- MgIn2GeN4 in I-42m, electrons: HSE06 with spin–orbit coupling thermoelectric power at 600 K and a carrier density of 1e+18 cm⁻³ -358 μV/K, thermoelectric power at 600 K and a carrier density of 1e+19 cm⁻³ -174 μV/K, thermoelectric power at 600 K and a carrier density of 1e+20 cm⁻³ -54 μV/K
- La2Co2O5 in Pnma, #62: r²SCAN+U (remark: without LO-TO splitting) top zone-centre optical mode 629 1/cm
- Bi10O12(SeO4)3 in C2, #5, hole-type charge carriers: HSE06 with spin–orbit coupling (remark: The holes are so heavy that they may hop rather than move in bands, which the calculation assumes) thermoelectric power at 300 K and a carrier density of 1e+18 cm⁻³ 720 μV/K, thermoelectric power at 300 K and a carrier density of 1e+19 cm⁻³ 522 μV/K, thermoelectric power at 300 K and a carrier density of 1e+20 cm⁻³ 322 μV/K, thermoelectric power at 300 K and a carrier density of 1e+21 cm⁻³ 113 μV/K
- inverse spinel Zn2SnO4 in P4122, #91: DFT (r2SCAN) (remark: without LO-TO splitting) top zone-centre optical mode 658 1/cm [observed: Zn2SnO4 (inverse spinel, Fd-3m): highest zone-centre phonon = 667 cm⁻¹ (ceramic, 300 K, Raman spectroscopy)]